Simulation summary

SrSO3 in P21/m
functional: r²SCAN
calculated E_g^dir: 4.994 eV

hexagonal YH3O3 in P63/m, (10-10) surface, 10.8 Å film
functional: WC
calculated E_g^dir: 3.849 eV

monoclinic ZnWO4 (zinc tungsten oxide) in #14, (0 1 0)-oriented surface, film 7.0 angstroms in thickness
functional: HISS
calculated E_g^dir: 4.336 eV

monoclinic F6K3La in #12
functional: HISS+SOC
calculated E_g^dir: 8.929 eV

LuO2 in C2/m, (010) surface, 5.3 Å film
functional: optB88-vdW
calculated E_g^dir: 2.037 eV

orthorhombic SrS3 (strontium trisulfide) in #41, (1 0 0)-oriented surface, film 16.9 angstroms in thickness
functional: rSCAN
calculated E_g^dir: 1.390 eV

monoclinic ZnMoO4 (zinc molybdenum oxide) in #15, two-dimensional crystal, 1-layer slab
functional: HISS
calculated E_g^dir: 5.373 eV
measured: ZnMoO4 (P2/c): optical gap 3.17 eV (at an unstated temperature, by optical absorption, on a powder of microcrystals)

orthorhombic FH2ORb (0 1 0) in #62, film 6.2 angstroms in thickness
functional: HSE
calculated E_g^dir: 6.764 eV

trigonal AsHgP (11-20) in #156, film 5.2 angstroms in thickness
functional: HISS
calculated E_g^dir: 1.390 eV

rhombohedral AgCl (silver monochloride) in #160, (11-20)-oriented surface, film 4.2 angstroms in thickness
functional: rev-vdW-DF2
calculated E_g^dir: 2.053 eV
measured: bulk AgCl (phase not stated): smallest direct gap 5.46 eV (4.2 K, exciton peak plus binding energy, optical absorption)

trigonal Bi2K3Na3 (11-20) in #156, film 11.3 angstroms in thickness
functional: r²SCAN
calculated E_g^dir: 0.518 eV

orthorhombic AlInS2 (0 1 0) in #46, film 18.0 angstroms in thickness
functional: HSE
calculated E_g^dir: 2.059 eV